Simulation summary

| crystal | symmetry | system | method | volume per atom [Å^3/atom] | measured |
|---|---|---|---|---|---|
| roquesite (CuInS2) | - | (100) in-plane biaxial strain of -3% | WC | 20.4 | unstrained CuInS2 (I-42d): volume 21.22 Å³/atom (diffraction) |
| SnB2TiSe6 | R-3 | - | revTPSS | 23.4 | - |
| In2GaAlP4 | Pm | ε_[010] = -2%, uniaxial | PET-OMAD-S (machine-learned potential) | 22.6 | - |
| MgCd2ZnS2O2 | Pm | - | r2SCAN | 18.0 | - |